Simulation summary

## Ba1 I2 [No. 164]
MACE-MPA-0+D3(BJ) (machine-learned potential) results
total energy with respect to the Pnma structure: 98.77 meV atom⁻¹

## Ge1 Si1 [No. 8], under an applied pressure of 2 GPa
DFT (PBE) results
calculated band gap Eg: 0.00 eV
measured: Si0.5Ge0.5 (alloy, amorphous): optical gap = 1.45 eV (film, hydrogenated a-Si,Ge:H, about 50 at.% Ge, glow discharge, Tauc plot)

## Pt2Si [P63/mmc], at 8 GPa
PET-OMat-S (machine-learned potential) results
average volume per atom: 14.6 A^3/atom
measured: Pt2Si (I4/mmm) at ambient pressure: volume = 15.49 Å³/atom (diffraction)

## Cs1 Hg1 Se3 Y1 [No. 63], biaxially strained by +2% in the (001) plane, cell otherwise fixed
DFT (PBEsol) results
directional harmonic mean hole mass ⟨1/mh*⟩⁻¹: 0.405 m_0
strain energy Es: 4.179 meV atom⁻¹
mean in-plane stress (negative in compression): 1.085 GPa

## Ge7 Si1 [No. 156], +1% biaxial strain parallel to (0001)
PET-MAD-S 1.6 (machine-learned potential) results
strain energy Es: 2.050 meV atom⁻¹
mean in-plane stress (negative in compression): 1.432 GPa

## In1 Na5 S2 Se2 [No. 4], uniaxial strain ε = -1% along [001]
DFT (PBEsol) results
cell parameter a: 6.829 Å
lattice constant b: 9.155 Å
cell length c: 7.818 Å
density: 3.070 g cm⁻³
mean nearest-neighbour (NN) spacing: 2.656 Å
smallest first-neighbour distance of sodium: 2.706 Å

## Ba3 Hf2 O9 Zr1 [No. 65]
DFT (PBE) results
ΔEf: -3.38 eV/atom

## Ga1 In2 P3 [No. 44], uniaxial strain ε = -0.8% along [010]
PET-OMAD-S (machine-learned potential) results
strain energy Es: 0.431 meV atom⁻¹
applied uniaxial stress (σ > 0 for tension): -0.737 GPa